| Crystal | Symmetry | Case | Functional | Calculated Eg^dir [eV] | observed |
|---|---|---|---|---|---|
| cristobalite-type BO4P | #82 | - | GW (G0W0@PBE) | 10.85 | - |
| rock-salt SrO | Fm-3m | +2% uniaxial strain along [001], other dimensions held | HSE06@PBE | 5.063 | SrO (Fm-3m): smallest direct gap 5.79 eV (at X, at an unstated temperature, by optical measurements, on a single crystal) |
| monoclinic AlInO3 | #8 | -3% isotropic strain within the (001) plane | revPBE+D3 | 1.692 | - |
| SSe5Sn3 | - | two-dimensional structure | SCAN | 1.045 | - |
| trigonal Al4SSeTe2 | #156 | - | HSE06@PBE | 1.909 | - |
| trigonal BrPb2Sb | #156 | -0.75% isotropic strain within the (0001) plane | DFT-PBEsol | 0.637 | - |
| orthorhombic GeO6Pb2Zr | #38 | -3.6% isotropic strain within the (100) plane | DFT-HSE06 | 3.255 | - |
| triclinic Hf3O8Zr | #1 | +0.5% isotropic strain within the (001) plane | GLLB-SC | 7.480 | - |
| tetragonal O4ScTa | #115 | - | r2SCAN+D3(BJ) | 3.443 | - |
| monoclinic AlBN2 | #8 | - | HSE06@PBE | 5.920 | - |
| tetragonal Al2O6SrTi | #123 | - | DFT-PBEsol | 0.877 | - |
| Zn2SeS | P3m1 | - | DFT-PBE | 1.313 | - |
| tetragonal Al2Ga5InN8 | #111 | - | DFT-PBE | 1.987 | - |
| monoclinic N4Si2Zr | #6 | uniaxial [100] strain of +2%, laterally clamped | PBE0 | 4.125 | - |
| 3C-AlN | - | -1% isotropic strain within the (111) plane | GW (G0W0@PBE) | 5.873 | AlN (F-43m): smallest direct gap 5.93 eV (film, spectroscopic ellipsometry) |
| orthorhombic O3PdSr2 | #71 | -1.5% isotropic strain within the (100) plane | HSE06@PBE | 2.421 | - |